formula & space group & case & method & remark & ionization potential [eV] & lab value \\
\hline
Ga$_4$AlN$_3$P$_2$ & R3m & (11$\bar{2}$0)-oriented surface, 3.4 Å thin film & DFT-PBEsol & - & 5.77 & - \\
SnGeSeTe & R3m & (11-20) surface, 8.4 Å film & DFT-PBEsol & - & 4.67 & - \\
InGaAlAs$_3$ & - & slab model of the (10$\bar{1}$0) surface, around 7 Å in thickness, indices relative to the ordered structure's axes, outermost As exchanged for Sb & DFT-r2SCAN & - & 4.20 & - \\
AlBN$_2$ & P3m1 & (11$\bar{2}$0)-oriented surface, 5.7 Å thin film & TPSS & - & 5.05 & - \\
BiSbTe$_3$ & C2/m & free-standing 2D crystal, 1-layer & DFT (LDA) & - & 5.17 & - \\
CaTe & - & slab model of the (110) surface, thickness ~9 Å, Cd replacing the outermost Ca atoms & DFT-PBEsol & - & 5.37 & - \\
MgScGaO$_4$ & R3m & (11$\bar{2}$0)-oriented surface, 5.0 Å thin film & DFT-PBE & - & 5.64 & - \\
ilmenite-type MgGeO3 & R-3 & (11-20) surface, 7.4 Å film & DFT-PBEsol & - & 7.04 & - \\
zinc-blende Si$_{0.5}$Ge$_{0.5}$ & - & (110)-oriented surface, 5.9 Å film with H-terminated surfaces & DFT-PBEsol & - & 4.67 & - \\
NbP & I41md & (110) surface, 8.2 Å film & PW91 & - & 3.97 & - \\
wurtzite MgTe & P63mc & (10-10) surface, 8.0 Å film & DFT-PBE & - & 5.83 & - \\
Ge2PBr & Pmn21 & sheet, 2 layers & rev-vdW-DF2 & - & 5.68 & - \\
tetragonal rutile SnO$_2$ & - & (100)-oriented surface, 9.7 Å thin film & DFT-r2SCAN & - & 8.46 & SnO2 (rutile, P42/mnm): ionisation energy 8.5 eV \\
zinc-blende InP & F$\bar{4}$3m & (110)-oriented surface, 4.2 Å thin film & PBE0@PBE & - & 6.18 & ionisation energy 5.69 eV (zincblende, (110) face, 300 K, photoemission) \\
Cd$_3$SSe$_2$ & I$\bar{4}$m2 & (100)-oriented surface, 4.3 Å thin film & revPBE & - & 5.62 & - \\
gamma-InSe & R3m & sheet, 1 layer & PBE+D3(BJ) & - & 5.99 & - \\
c-Si & - & (001)-oriented surface, 8.2 Å film with H-terminated surfaces & DFT-PBE & - & 5.16 & - \\
ordered InSe$_{0.5}$S$_{0.5}$ & R3m & free-standing 2D crystal, 2-layer-thick film & r2SCAN+rVV10 & doubtful & 6.02 & - \\
zinc-blende ZnSe & F-43m & (110) surface, 9.8 Å film & DFT (LDA) & - & 5.79 & ionisation energy 6.82 eV ((110) face) \\
InAl2AsSb2 & Cm & (010) surface, 8.7 Å film & PBE+D4 & - & 4.86 & - \\
ZrSSe & P$\bar{3}$m1 & free-standing 2D crystal, 1-layer & revPBE & - & 6.40 & - \\
Ge$_2$SiC & P3m1 & (11$\bar{2}$0)-oriented surface, 8.8 Å thin film & DFT (LDA) & - & 4.50 & - \\
NaC & I4$_1$/acd & (110)-oriented surface, 4.8 Å thin film & HSE06@PBE & - & 5.57 & - \\
SnBiSbTe$_4$ & R3m & free-standing 2D crystal, 2-layer-thick film & WC & doubtful & 4.77 & - \\